First-principles data

DFT-PBE run on tetragonal Pb3SnSeTe3 (space group #123), Sb substitutional on Pb (SbPb) (next to 1 Se and 5 Te), 1-in-12 replacement finished: a-axis lattice constant = 4.555 Å, lattice parameter c = 12.81 Å, mean distance between the dopant and its 6 nearest neighbours = 3.121 Å, change in average atomic volume = -0.374 %
PBE+D3(BJ) run on orthorhombic Cu2SeTe (space group #25), Ag substitutional on Cu (AgCu) (8-fold site), 1-in-16 replacement finished: a-axis lattice constant = 3.065 Å, b-axis length = 3.967 Å, lattice parameter c = 6.440 Å, mean distance between the dopant and its 8 nearest neighbours = 2.722 Å, change in average atomic volume = 1.185 %
DFT-r2SCAN run on chalcopyrite AgInS2 (space group #122) finished: a-axis lattice constant = 5.892 Å, lattice parameter c = 11.33 Å [observed: a = 5.828, c = 11.19 Å (chalcopyrite, L.T., 298 K)]
DFT-PBE run on monoclinic Sn4SiGeN8 (space group #6) finished: a-axis lattice constant = 8.577 Å, b-axis length = 3.302 Å, lattice parameter c = 8.609 Å, lattice parameter β (conventional cell) = 119.3 deg
PBE+D3(BJ) run on trigonal HfZrS2Se2 (space group #164), As substitutional on S (AsS), 1-in-8 replacement finished: a-axis lattice constant = 3.661 Å, lattice parameter c = 11.70 Å, mean distance between the dopant and its 3 nearest neighbours = 2.670 Å, change in average atomic volume = -1.340 %
PBE+D3(BJ) run on monoclinic BiSbSe2I2 (space group #11) finished: a-axis lattice constant = 8.626 Å, b-axis length = 4.157 Å, lattice parameter c = 10.50 Å, crystallographic density Dx = 6.551 g cm⁻³, average nearest-neighbor distance ⟨dNN⟩ = 2.866 Å, lattice parameter β (conventional cell) = 90.12 deg
DFT-PBEsol run on tetragonal CuGaSe2 (space group #123) finished: a-axis lattice constant = 3.714 Å, lattice parameter c = 5.192 Å, crystallographic density Dx = 6.752 g cm⁻³, average nearest-neighbor distance ⟨dNN⟩ = 2.596 Å, average distance between Se and its 6 nearest neighbours = 2.616 Å [observed: CuGaSe2 (chalcopyrite, I-42d): density = 5.56 g/cm³]
DFT-PBEsol run on hexagonal LaCl3 finished: a-axis lattice constant = 7.427 Å, lattice parameter c = 4.312 Å, crystallographic density Dx = 3.954 g cm⁻³, average nearest-neighbor distance ⟨dNN⟩ = 2.916 Å, average distance between La and its 9 nearest neighbours = 2.921 Å [observed: a = 7.478, c = 4.375 Å, density = 3.8 g/cm³]
DFT-PBEsol run on orthorhombic BaSrPb2O6 (space group #44) finished: a-axis lattice constant = 5.977 Å, b-axis length = 8.431 Å, lattice parameter c = 6.035 Å, crystallographic density Dx = 8.031 g cm⁻³, average nearest-neighbor distance ⟨dNN⟩ = 2.246 Å, average distance between Pb and its 6 nearest neighbours = 2.171 Å
DFT-PBE run on rhombohedral CoNiGeSi3 (space group #160) finished: a-axis lattice constant = 3.861 Å, lattice parameter c = 19.02 Å
DFT-PBEsol run on C15 HfV2, Y substitutional on Hf (Y(Hf)), 1-in-8 replacement finished: a-axis lattice constant = 7.270 Å, mean distance between the dopant and its 16 nearest neighbours = 3.153 Å, change in average atomic volume = 2.345 %
DFT-PBEsol run on orthorhombic TiO2 (space group #74), Sb substitutional on Ti (SbTi), biaxial ε∥ = +3% on (100), doping level 1/10 finished: a-axis lattice constant = 3.728 Å, b-axis length = 3.886 Å, lattice parameter c = 9.839 Å, mean distance between the dopant and its 6 nearest neighbours = 1.995 Å, change in average atomic volume = 1.458 %